* InGaN2 in P-4m2: DFT-HSE06 atomic volume 13.3 A^3/atom
* CuLaNa₂Si₅Sr₃Zn₄ in R3m, rhombohedral: r²SCAN+rVV10 atomic volume 22.4 A^3/atom
* CuNi₂Zn in P4/mmm, tetragonal: DFT-r2SCAN formation enthalpy -0.10 eV atom⁻¹
* In₃La₂Pt₄ in Cmce, orthorhombic: DFT-r2SCAN formation enthalpy -0.95 eV atom⁻¹
* B₄Co₄Y in P4₂/nmc, tetragonal, (211) face: DFT-r2SCAN surface energy γ 2.38 J/m^2
* AlBMgO₅Zn in P2/m, monoclinic: DFT-r2SCAN formation enthalpy -2.69 eV atom⁻¹
* B₉C₁₉K₃N₄ in P6̄m2, hexagonal: DFT-r2SCAN net spin moment 0.00 Bohr magnetons per atom
* Ge₄HfO₁₀ in Pbcn, orthorhombic: G0W0 with spin-orbit coupling theoretical band gap Eg 5.65 eV
* CaF₁₂Sn₃ in P1̄, triclinic: DFT-r2SCAN STH binding energy 1.52 eV, energy of the self-trapped hole level above the valence band maximum 3.07 eV
* Bi2SeS2 in Pnma: DFT-HSE06 theoretical direct gap Eg^dir 1.91 eV
* B₅C₂₅Cs₄ in Amm2, orthorhombic, (100) face: DFT-r2SCAN surface energy γ 0.30 J/m^2
* Li₂PtSi in F4̄3m, cubic, (111) face: DFT-r2SCAN (remark: on the second side of (111), next to Pt) Ea(H₂(g) dissociative adsorption, r2SCAN) 0.61 eV, dissociation barrier of adsorbed H₂ (r2SCAN) 0.66 eV, DFT-r2SCAN transition-state energy for bond cleavage in H₂ 0.61 eV, r2SCAN dissociative adsorption energy of H₂ (adjacent fragments) -0.06 eV
* 1T-tantalum diselenide in P3̄m1, trigonal, (0001) face, slab: large: RPBE adsorption energy of atomic oxygen at the GGA-RPBE level 3.04 eV, DFT-RPBE OOH adsorption energy 4.94 eV, relative adsorption energy Ead(O) − Ead(OOH) at the RPBE level -1.90 eV
* N₂TaTi in P6₃/mmc, hexagonal: DFT-r2SCAN theoretical band gap Eg 0.00 eV
* In₂K₂La₅Te₆ in R3̄m, rhombohedral: r²SCAN+rVV10 net spin moment 0.00 Bohr magnetons per atom
* Hf₄RhRu₃ in Im3̄m, cubic: DFT-r2SCAN atomic volume 16.9 A^3/atom
* CrInNbO₇ in R3̄, rhombohedral, (0001) face: band alignment in G0W0 (on r²SCAN's bands) IP (G0W0) 10.46 eV, electron affinity χ of the lowest-energy surface from G_0W_0 6.53 eV
* AsB₃P₂ in Cc, monoclinic: r²SCAN+rVV10 shear modulus G 161 GPa, elastic modulus (E) 363 GPa
* Ce2Y15Ta5Tc2O42 in P1: DFT-r2SCAN (remark: the magnetic order is undecided) net spin moment 0.12 Bohr magnetons per atom
* ZrGeSi in Fdd2: DFT-r2SCAN shear modulus G 96 GPa, elastic modulus (E) 230 GPa
* Al₈La₇O₂₄Sr in Pm3̄m, cubic, (011̄2) face: DFT-r2SCAN surface energy γ 1.62 J/m^2
* Ba₃CsLi₃Pt₃ in Cmcm, orthorhombic: r²SCAN+rVV10 density 5.73 g/cm^3, formation energy with respect to competing phases 16 meV/atom, energy of cohesion 3.59 eV atom⁻¹, electronic density of states at the Fermi level N(EF) 0.56 per eV per atom
* InSb-IV in Cmcm: r²SCAN+rVV10 density 7.03 g/cm^3, formation energy with respect to competing phases 136 meV/atom, energy of cohesion 2.79 eV atom⁻¹, electronic density of states at the Fermi level N(EF) 0.32 per eV per atom; vs experimental value: InSb (F-43m): density = 5.77 g/cm³ (300 K), cohesive energy = 523 kJ/mol (298 K, enthalpy of atomization at 25 C)
* Ba3GeO in R-3: DFT-r2SCAN formation enthalpy -1.29 eV atom⁻¹
* Nb₂Ni₃Si in R3̄m, rhombohedral: DFT-r2SCAN net spin moment 0.47 Bohr magnetons per atom
* ordered Hf₀.₅Zr₀.₅SiSe in P4mm, tetragonal: DFT-r2SCAN density 7.18 g/cm^3, energy of cohesion 5.56 eV atom⁻¹, electronic density of states at the Fermi level N(EF) 0.081 per eV per atom
* C₂Hf₈N₈Sr in P2₁/m, monoclinic: DFT-r2SCAN density 10.72 g/cm^3, formation energy with respect to competing phases 3 meV/atom, energy of cohesion 7.35 eV atom⁻¹, electronic density of states at the Fermi level N(EF) 0.09 per eV per atom
* Ca8Pa7TeF48 in I4mm: DFT-r2SCAN formation enthalpy -4.00 eV atom⁻¹
* Pr2CuGe6H4 in C2/m: DFT-r2SCAN (remark: 4f moments left out) net spin moment 0.00 Bohr magnetons per atom
* Li2Ta5Os3Ir3Al2Sn3 in C2, (30-2) surface: DFT-r2SCAN surface energy γ 2.24 J/m^2
* Ho3Ni6Al2 in Im-3m: DFT-r2SCAN atomic volume 15.6 A^3/atom; vs experimental value: volume = 15.96 Å³/atom (diffraction)
* CuLa₃N₂O in P4/mmm, tetragonal: DFT-r2SCAN E_surf for the lowest-energy termination of the most easily formed face 0.79 J/m^2, electron work function for the energetically most favorable surface orientation and termination 2.61 eV